Computed values

Ge2Sc2Te5 [P-3m1] by DFT-LDA → hole effective mass (harmonic mean over directions) 0.810 m_e, arithmetic mean of the Voigt and Reuss shear moduli 24.94 GPa, Hill Young's modulus EH 62.08 GPa, elastic stiffness coefficient c11 88.79 GPa, elastic stiffness coefficient c12 21.98 GPa
WMoO4 [P-6m2] by PBE+D3(BJ) → K0 106 GPa
PbZrO3 [Pm-3m], at 5 GPa by DFT (PBEsol) → arithmetic mean of the Voigt and Reuss shear moduli 87.60 GPa, Hill Young's modulus EH 228.0 GPa, elastic stiffness coefficient c11 367.4 GPa, elastic stiffness coefficient c12 103.1 GPa, elastic stiffness coefficient c44 66.13 GPa; vs measured: PbZrO3 (cubic perovskite, Pm-3m) at ambient pressure: C11 180.3 GPa (single crystal, paraelectric phase, softened close to the antiferroelectric transition temperature, Brillouin light scattering), C44 62.6 GPa (single crystal, paraelectric phase, close to the antiferroelectric transition temperature, Brillouin light scattering)
AuIn [P4/mmm] by DFT (PBE) → N(E) within ~0.2 eV of EF 0.421 states/eV per atom
Hf3MoS8 [P-3m1] by LDA (VWN) → N(E) within ~0.4 eV of EF 0.257 states/eV per atom
GeSi5N8 [I-4], biaxially strained by +2.25% in the (100) plane, cell otherwise fixed by PET-MAD-S 1.6 (machine-learned potential) → strain energy 17.11 meV per atom, mean in-plane normal stress in the tension-positive convention 11.95 GPa
Hf2Ta3C5 [C2/m], constrained to the Ti2Ta3C5 lattice by LDA (VWN) → N(E) within ~0.2 eV of EF 0.257 states/eV per atom
TaAl5 [P6322] by LAK (remark: doubtful) → N(E) within ~0.4 eV of EF 0.424 states/eV per atom
MnAuP [P-62m] by MACE-MPA-0 (machine-learned potential) → cell volume per atom 16 A^3/atom
CeHfN2 [P4/mmm] by PET-OMat-S (machine-learned potential) → lowest optical-branch frequency at the BZ center (negative for an imaginary mode) 141.5 cm⁻¹
Sr2HfSnO6 [C2/m] by optB88-vdW (remark: doubtful) → hole effective mass (harmonic mean over directions) 2.165 m_e
Cd2Sn2S3Te [Pmmm] by DFT (r2SCAN) → cell volume per atom 24 A^3/atom
β-MgCl2 by PBEsol+D3 → cell volume per atom 22 A^3/atom; vs measured: volume 22.68 Å³/atom (diffraction)
NbTiAlC [P3m1] by LAK (remark: doubtful: it includes the strain energy of another functional's geometry) → energy relative to the ordered P-3m1 structure -11.10 meV per atom
Si4GeC2Sn [Pm], +4.5% biaxial strain in the (100) plane by DFT (PBEsol) → longest Sn–X distance (X = first-shell neighbor) 2.230 angstrom
SiGe [P63mc], (11-20) biaxial strain, ε = -1.5% by hybrid DFT (HSE06) → computed minimum direct band gap 0.877 eV
SnWO5 [Cc] by HSE06@PBE → computed minimum direct band gap 3.518 eV
Mg3Cd3Mn2O8 [Pmm2] by SevenNet-l3i5 (machine-learned potential) (remark: not the ground state) → lowest optical-branch frequency at the BZ center (negative for an imaginary mode) 72.02 cm⁻¹
Mn [Im-3m] by DFT-LDA → mass per unit volume 9.010 g cm⁻³, mean distance to the closest neighbouring atom 2.361 angstrom, a-axis lattice constant 2.726 angstrom, mean distance d_avg of the 8 nearest atoms from the Mn site 2.361 angstrom; vs measured: Mn (alpha, I-43m): density 7.44 g/cm³ (293 K)
PbSnI4 [R-3m] by rev-vdW-DF2 → cell volume per atom 42 A^3/atom
AuO2 [Cmcm] by rVV10 (remark: doubtful) → lattice constant b 10.53 angstrom, c 5.075 angstrom
GaAlTe2, two-dimensional (2D) nanosheet by DFT (r2SCAN) (remark: doubtful) → VBM depth below vacuum 5.8 eV
Hf3Si3N8 [R3] by DFT (PBEsol) → computed minimum direct band gap 2.721 eV
Cd4S2SeTe [I-4m2] by DFT (r2SCAN) → cell volume per atom 23 A^3/atom
ZrSnS4, sheet by DFT (r2SCAN) → VBM depth below vacuum 6.9 eV
LaVTaO6 [P312] by PET-OMat-S (machine-learned potential) (remark: without LO-TO splitting) → highest phonon wavenumber at q = 0 (without LO–TO splitting) 717 cm⁻¹
ScVC2 [R-3m], -2.4% biaxial strain in the (10-10) plane by RPBE → N(E) within ~0.2 eV of EF 0.209 states/eV per atom, avg. Fermi velocity vF 4.283 10⁵ m/s
CoNiAl2 [P4/mmm], (100) biaxial strain, ε = +1.2% by PET-OMAD-S (machine-learned potential) → cell volume per atom 12 A^3/atom
Ga3P2As [P3m1], +2.25% axial strain along [0001] at fixed cross-section by PW91 → computed energy gap 1.2 eV
Na2H2SbCl [Pm] by DFT (PBE) → formation energy -0.5 eV per atom
Zr4GeAs7 [Pm] by PET-MAD-S 1.6 (machine-learned potential) → cell volume per atom 19 A^3/atom
Pb2BeSn2Te5 [P4mm] by DFT (r2SCAN) → mass per unit volume 7.115 g cm⁻³, mean distance to the closest neighbouring atom 2.973 angstrom, a-axis lattice constant 4.372 angstrom, c 15.86 angstrom, mean distance d_avg of the 6 nearest atoms from the Be site 2.974 angstrom